Simulation summary

LiAg3Cl4 [Pm-3m] | PW91 | volume: 21.2 Å³ per atom
2H-WTe2 | optB86b-vdW | volume: 25.4 Å³ per atom
Ti2CuAl [Pmmm, no. 47] | PBE | volume: 15.3 Å³ per atom
CdI2-type SnSe2 | PET-OMat-S+D3(BJ) (machine-learned potential) | volume: 25.7 Å³ per atom [experiment: volume = 25.64 Å³/atom (diffraction)]
Bi4S3Te3 [Cm] | PBEsol | volume: 29.1 Å³ per atom
MnZnS2 [P4/mmm, no. 123] | PBE | volume: 16.8 Å³ per atom
Mn3CoIr2Ge6 [Cmmm, no. 65] | PBEsol | volume: 15.2 Å³ per atom
CaZnCr4S8 [F-43m, no. 216] | PET-OMat-S (machine-learned potential) | volume: 19.6 Å³ per atom
InGaPSb [Cm, no. 8] | r2SCAN | volume: 27.3 Å³ per atom
SnGeO4 [P2, no. 3] | MACE-MPA-0 (machine-learned potential) | volume: 16.4 Å³ per atom
WMoS3Se [Cm, no. 8] | PET-MAD-S 1.6+D3(BJ) (machine-learned potential) | volume: 18.4 Å³ per atom
Li4ScNbN4 [P2/m, no. 10] | PBEsol | volume: 9.4 Å³ per atom